- Ca2PtZn (Amm2), uniaxially strained by +1.6% along [010]: DFT (LDA) N(E) within ~0.2 eV of E_F 0.561 states/eV per atom, ⟨v_F⟩ 4.900 10⁵ m/s
- K4SbTaO6 (P3), uniaxially strained by -4.5% along [0001]: DFT-PBE (remark: without LO-TO splitting) highest Γ-point phonon frequency 766 cm^-1
- O3-lithium cobalt oxide, +1% (0001) biaxial strain: DFT-PBE (remark: doubtful) direction-averaged optical dielectric constant 8.632, static refractive index n(0) averaged over directions 2.938
- MnTe (Cmcm): DFT-PBEsol N(E) within ~0.4 eV of E_F 0.646 states/eV per atom, maximum spin magnetic moment on a single atom 3.644 μB [measured: MnTe (NiAs type, P63/mmc): ordered moment 5 μB (for Mn)]
- ordered In0.2Ga0.8As (Imm2), -1% (001) biaxial strain: AM05 total energy per atom referenced to zero strain 1.602 meV per atom, mean in-plane stress σ_∥ (positive = tensile) -1.071 GPa
- SbAuNAs (R3m), at 3 GPa: DFT-r2SCAN electronic density of states at the Fermi level N(E_F) 0.259 states/eV per atom, ⟨v_F⟩ 5.259 10⁵ m/s
- Ba2MgBr6 (P-3m1): BLYP+D3(BJ) effective mass of electrons 0.47 mₑ
- Ga3AlN4 (Pm): RPBE calculated E_g (direct) 2.327 eV [measured: Ga3AlN4 (alloy, P63mc): band gap 3.95 eV (film, 106 nm, 300 K, spectroscopic ellipsometry)]
- wurtzite aluminum antimonide, -1.5% (0001) biaxial strain: GLLB-SC calculated E_g (direct) 2.116 eV [measured: unstrained AlSb (zincblende, F-43m): smallest direct gap 2.32 eV (77 K, optical)]
- MoTe2 (P21/m): DFT-HSE06 calculated energy gap 0.00 eV [measured: MoTe2 (1T', P21/m): optical gap 0.06 eV (monolayer, mechanically exfoliated, approximate, FTIR absorption)]
- YGaAlN3 (Cm), +1.5% strain along [001], no Poisson relaxation: DFT-PBE average nearest-neighbor distance ⟨d_NN⟩ 1.991 angstrom, shortest N–neighbor distance in the first coordination shell 1.909 angstrom, longest N–X distance (X = first-shell neighbor) 2.013 angstrom
- ordered In0.6Al0.4P (Imm2): DFT-PBEsol (remark: without LO-TO splitting) highest Γ-point phonon frequency 424 cm^-1